compound; space group; system; method; remark; heat of formation [eV atom⁻¹]; measured
γ-InSe; -; -; PET-MAD-S 1.6 (machine-learned potential); doubtful: it includes the strain energy of another functional's geometry; -0.7; formation enthalpy = -118 kJ/mol (at 298 K)
Fe1 Si2 Tm1; No. 71; -; PBE; -; -0.6; -
MnAs2PO9; C2/c; -; PBE+U; -; -1.9; -
Bi2Sb2Se3STe2; R3m; -; r²SCAN+rVV10; doubtful: it includes the strain energy of another functional's geometry; -0.3; -
Al2 Ga1 In1 Sb4; No. 1; ordered P1 structure with 58% unlike-atom pairs; PET-OMat-S (machine-learned potential); -; -0.1; -
Ca2 Si1; No. 194; -; r2SCAN; doubtful: it includes the strain energy of another functional's geometry; -0.5; Ca2 Si1 (Pnma): formation enthalpy = -168 kJ/mol (powder, 298 K, Knudsen effusion mass spectrometry and microbalance)
Al1 B3 N4; No. 25; -; LDA; -; -1.2; -
δ′-NbN; P63/mmc; -; PBE; -; -1.2; NbN (phase not stated): formation enthalpy = -237.42 kJ/mol (298 K)
O3 Pb1 Ti1; No. 38; -; SevenNet-0 (machine-learned potential); -; -2.3; O3 Pb1 Ti1 (P4mm): formation enthalpy = -1195 kJ/mol (298 K)
Al2 In1 N1 P2; No. 119; -; r2SCAN; doubtful: it includes the strain energy of another functional's geometry; -0.6; -
Ba2 Mo1 O6 Ti1; No. 225; -; LDA; doubtful: it includes the strain energy of another functional's geometry; -3.1; -
O8 Sn1 Ti2 Zr1; No. 44; -; PBE; -; -2.7; -
Cd1 Mg4 O6 Sn1; No. 164; -; PBEsol; -; -2.1; -
Hf2 O10 Ti2 Zr1; No. 160; -; r2SCAN; -; -3.5; -
Cd1 Mg1 S4 Zn2; No. 38; -; PBEsol; -; -0.9; -
Ba1 N8 Si6; No. 44; -; PBEsol; -; -1.3; -
C4 Nb1 Si3; No. 65; -; r²SCAN+rVV10; doubtful: it includes the strain energy of another functional's geometry; 0.4; -
Al2 Co1; No. 123; -; optB86b-vdW; -; -0.4; -
Ni3 Pd1 Si8; No. 123; -; PBE; -; -0.3; -
Bi1 I2 S2 Sb1; No. 31; -; PBE+D3(BJ); -; -0.6; -
Mo1 Se8 W2 Zr1; No. 187; -; PBE; doubtful: it includes the strain energy of another functional's geometry; -0.7; -
NiHI; P63/mmc; -; PBE; -; 0.1; -
Se2 Ta1 Te2 W1; No. 156; -; r²SCAN+D3(BJ); -; -0.5; -
Cd3 O8 Pb5; No. 44; -; SevenNet-0 (machine-learned potential); doubtful: it relaxed to a cell whose proportions differ from the given one's by over 8%; -1.0; -
Ir1 Mn6 Ni1; No. 187; -; PW91; -; -0.1; -
Cd1 Te4 Zn3; No. 215; -; PBE; -; -0.4; -
C1 Ge1 Pb1 Sn1; No. 25; -; PET-OMat-S (machine-learned potential); -; 0.8; -
ZrTiO2; P-6; -; PBE; -; -2.6; -
InAuSe; P4/mmm; -; r2SCAN; doubtful: it includes the strain energy of another functional's geometry; 0.1; -
Cu1 Sb1 Se2; No. 31; -; PBE+D3(BJ); -; 0.0; Cu1 Sb1 Se2 (Pnma): formation enthalpy = -98.4 kJ/mol (at 298 K, by electromotive force measurements)
TiPtS2Se2; Pm; -; PET-OMat-S (machine-learned potential); doubtful: it includes the strain energy of another functional's geometry; -0.7; -
NiAg; P-6m2; -; PET-OMat-S (machine-learned potential); -; 0.3; -